Computed values

## matlockite (PbClF) [P4/nmm]
r²SCAN results
atomic volume: 20.4 Å³/atom
expt.: volume = 20.32 Å³/atom (diffraction)

## monoclinic MoCa3O6 [P2_1/c, monoclinic]
r2SCANh results
atomic volume: 12.7 Å³/atom

## Sr2Al2O5 [Ima2]
r2SCAN+rVV10 results
atomic volume: 12.3 Å³/atom

## orthorhombic FeY2SbO7 [Imma, orthorhombic]
r²SCAN results
atomic volume: 12.2 Å³/atom

## rhombohedral Ga4ZnAs4S [R3m, rhombohedral]
r²SCAN results
atomic volume: 22.2 Å³/atom

## orthorhombic silicon monoselenide [Cmc2_1, orthorhombic]
rev-vdW-DF2 results
atomic volume: 24.3 Å³/atom

## Cu3TaTe4 [P-43m]
r²SCAN results
atomic volume: 26.5 Å³/atom

## hexagonal Ti3SiN2 [P6_3/mmc, hexagonal]
r²SCAN results
atomic volume: 11.3 Å³/atom

## monoclinic MgP2 [C2/m, monoclinic]
r2SCAN+rVV10 results
atomic volume: 20.2 Å³/atom

## Ta6C3N [R3]
r²SCAN results
atomic volume: 12.7 Å³/atom

## MgTc [P4/nmm]
r2SCAN+rVV10 results
atomic volume: 16.6 Å³/atom

## ZnInGaS4 [I-4]
r²SCAN results
atomic volume: 22.8 Å³/atom

## cubic Cu3Y3Sb4 [I-43d, cubic]
r2SCAN0 results
atomic volume: 21.8 Å³/atom

## hexagonal AlTi6Ge [P-6m2, hexagonal]
r²SCAN results
atomic volume: 16.2 Å³/atom

## cubic thallium cadmium fluoride
r²SCAN results
atomic volume: 17.1 Å³/atom

## La5Te4I [R-3m]
r2SCAN+rVV10 results
atomic volume: 33.7 Å³/atom

## KAg4In8 [I4/mmm]
r²SCAN results
atomic volume: 23.2 Å³/atom

## tetragonal Ni3Fe2 [I4/mmm, tetragonal]
r²SCAN results
atomic volume: 11.0 Å³/atom

## rhombohedral ThSrN2 [R-3m, rhombohedral]
r2SCANh results
atomic volume: 18.2 Å³/atom

## orthorhombic K2SbO6P [Pnma, orthorhombic]
r²SCAN results
atomic volume: 15.3 Å³/atom
expt.: volume = 15.32 Å³/atom (diffraction)

## tetragonal Bi2Ti2SrO [P4/mmm, tetragonal]
PBEsol results
atomic volume: 22.3 Å³/atom

## trigonal Ga2Mg2SeS4 [P-3m1, trigonal]
vdW-DF3-opt2 results
atomic volume: 20.8 Å³/atom

## orthorhombic In5Ir [Pmma, orthorhombic]
r²SCAN results
atomic volume: 22.8 Å³/atom

## monoclinic Mn4CaO8 [P2_1/c, monoclinic]
r2SCAN+U results
atomic volume: 10.9 Å³/atom

## rhombohedral Sb2TeSe2 [R3m, rhombohedral]
r2SCAN+rVV10 results
atomic volume: 29.0 Å³/atom
expt.: volume = 28.79 Å³/atom (diffraction)

## orthorhombic PtY3 [Pnma, orthorhombic]
r²SCAN results
atomic volume: 28.1 Å³/atom

## LiAlSe2 [I-42d]
r2SCAN+rVV10 results
atomic volume: 22.9 Å³/atom

## orthorhombic CoMn2 [Cmcm, orthorhombic]
r²SCAN results
atomic volume: 12.5 Å³/atom

## AgCuCdSiTe4 [I-4]
r2SCAN+rVV10 results
atomic volume: 29.2 Å³/atom

## orthorhombic Sn2Pt2Mg [Pmmn, orthorhombic]
r2SCAN+rVV10 results
atomic volume: 19.5 Å³/atom

## rhombohedral WLu6O12 [R-3, rhombohedral]
r²SCAN results
atomic volume: 12.9 Å³/atom

## trigonal GaKPH [P3m1, trigonal]
r2SCAN+rVV10 results
atomic volume: 19.6 Å³/atom